Computed values

Ti2ZrC [C2/m]; MS-B86bl; calculated band-gap energy 0.00 eV
RbTlI2O6 [Pm]; DFT-HSE06; calculated band-gap energy 4.05 eV
C4N6 [Cmce], at 6 GPa; HSE06+D3(BJ); calculated band-gap energy 2.66 eV
ZnS [P3m1], +2% biaxial strain in the (10-10) plane, other dimensions held; DFT-PBEsol; calculated band-gap energy 1.86 eV [measured: unstrained ZnS (phase not stated): band gap 3.54 eV (bulk)]
BaIn2O4 [Fd-3m], at 3 GPa; DFT (LDA); calculated band-gap energy 1.63 eV [measured: BaIn2O4 (monoclinic, P21/c) at ambient pressure: band gap 2.8 eV (powder, diffuse reflectance)]
MoNbAl2 [P4/mmm]; r2SCAN+rVV10; calculated band-gap energy 0.00 eV
Ba4Se3Te [Pmmm], on the lattice of Pb4Se3Te; DFT-HSE06; calculated band-gap energy 1.99 eV
Ca2Ni4B4ON [Cmmm]; DFT-HSE06; calculated band-gap energy 0.00 eV
CrGa2S4 [P-3m1], -1.5% biaxial strain in the (0001) plane; DFT-HSE06; calculated band-gap energy 0.00 eV
YAgTe2 [P-421m]; DFT-r2SCAN; calculated band-gap energy 1.12 eV
A-type Y2O3 [P-3m1], +2.4% biaxial strain in the (0001) plane; DD-r2SCANH; calculated band-gap energy 6.59 eV [measured: unstrained Y2O3 (Ia-3): band gap 5.6 eV (approximate value)]
SiGe3 [R3m], +3% biaxial strain in the (0001) plane, other dimensions held; AK13; calculated band-gap energy 0.66 eV
FrCs3I4 [Cmmm]; HSEsol; calculated band-gap energy 4.77 eV
CuZn2AlS4 [I-42m]; DFT-HSE06; calculated band-gap energy 3.10 eV
RbIO3 [R3m], on the lattice of CsIO3; AM05; calculated band-gap energy 3.25 eV [measured: unstrained RbIO3 (R3m): band gap 4.0 eV (powder)]
TaNb2Hg6In3 [Cmmm], on the lattice of TaNb2Au6In3; DFT-HSE06; calculated band-gap energy 0.00 eV
Hf2TaSe4Te2 [P3m1]; HSEsol+SOC; calculated band-gap energy 0.00 eV
SiC [P3m1], +1.5% uniaxial strain along [11-20]; HLE17; calculated band-gap energy 2.48 eV [measured: unstrained SiC (α, P63mc): band gap 2.99 eV (300 K, indirect)]
AgCuAl2 [I-4m2]; DFT-r2SCAN; calculated band-gap energy 0.00 eV
YZrInGa [F-43m]; DFT-PBEsol; calculated band-gap energy 0.00 eV
Al2AsSb [P-4m2], -1.5% uniaxial strain along [110]; DFT-HSE06; calculated band-gap energy 1.31 eV
ilmenite-type CaSnO3, -1% uniaxial strain along [11-20]; DFT-HSE06; calculated band-gap energy 4.88 eV [measured: unstrained CaSnO3 (R-3): band gap 4.4 eV (powder, optical absorption)]
KRhO2 [R-3m]; DFT-HSE06; calculated band-gap energy 3.26 eV
Nb4AsP3 [Pmm2], -4.5% biaxial strain in the (001) plane; DFT-PBEsol; calculated band-gap energy 0.00 eV